[PW91] SiCO4 (C2) (remark: doubtful: it includes the strain energy of another functional's geometry): energy of formation = -1.91 eV/atom
[SevenNet-0 (machine-learned potential)] PbFe2OS2 (Pmmn) (remark: doubtful: it relaxed to a cell whose proportions differ from the given one's by over 8%): volume = 19.6 Å³/atom
[PET-MAD-S 1.6 (machine-learned potential)] Ti3Mo3C2N4 (P-3m1) (remark: without LO-TO splitting): top optical phonon = 684 cm-1
[r2SCAN meta-GGA] InI (Cmcm), under an applied pressure of 3 GPa: volume = 33.2 Å³/atom; vs observed: InI (Cmcm) at ambient pressure: volume = 37.35 Å³/atom (diffraction)